Calculated properties

r²SCAN run on Ta5Ga2C3(0001) slab [R-3m] finished: surface energy γ = 2.51 J m⁻²
r²SCAN run on Ba3IrO6 [C2/m], (100) surface finished: surface energy γ = 0.84 J m⁻²
HSE06 fit to orders, Monte Carlo run on NaFe3O5 [Pnnm] (remark: classical, and 487 K with the quantum factor) finished: Néel point from a fit to magnetic orders with the HSE06 hybrid functional = 348 K
r²SCAN run on La2RhCu [P21/m] finished: G-modulus = 11 GPa, elastic modulus = 32 GPa
r²SCAN run on Ba2NdRuO6 [C2/m] (remark: 4f moments left out) finished: total magnetic moment per atom = 0.00 μ_B/atom
r²SCAN run on Np2O2S [P-3m1] finished: total magnetic moment per atom = 0.00 μ_B/atom
HSE06 run on Bi6Cr2O15 [Ccc2] finished: V/N = 16.5 Å³/atom
PBEsol run on Fe7Al12 [P-1] finished: G-modulus = 75.4 GPa, elastic modulus = 191 GPa
r²SCAN run on La3Mg4Rh4 [Immm] finished: ΔEf = -0.56 eV atom⁻¹
r2SCAN+U run on GaCrF6 [R-3] (remark: not an altermagnet) finished: transport spin polarization for the optimal current direction = 0.00 %, maximum altermagnetic spin splitting = 0.00 eV, average altermagnetic (AM) splitting of opposite-spin bands = 0.000 eV
r2SCAN, from the elastic constants run on Cs6OCl4 [R-3c] finished: compressional wave speed in the polycrystal = 2.50 km/s, shear-wave speed in the polycrystal = 1.42 km/s, Debye temperature (TD) derived from the elastic tensor = 138 K
r²SCAN run on Ba2AgGa7 [P-4m2], nonmagnetic calculation finished: V/N = 22.6 Å³/atom
r²SCAN run on quadruple perovskite YCu3Cr4O12 finished: maximum local magnetic moment = 2.08 Bohr magnetons, spontaneous magnetization = 0.00 T, energy of the lowest non-ferromagnetic order relative to the ferromagnetic state = -47 meV per magnetic atom
r2SCAN+rVV10 run on SrFeC [P4/nmm] finished: total magnetic moment per atom = 0.00 μ_B/atom
r2SCAN+rVV10 run on NaBS2 [R-3c] finished: V/N = 19.9 Å³/atom; vs lab value: volume = 20.65 Å³/atom (diffraction)
r²SCAN run on CoGa4Al [I4/mcm] finished: total magnetic moment per atom = 0.00 μ_B/atom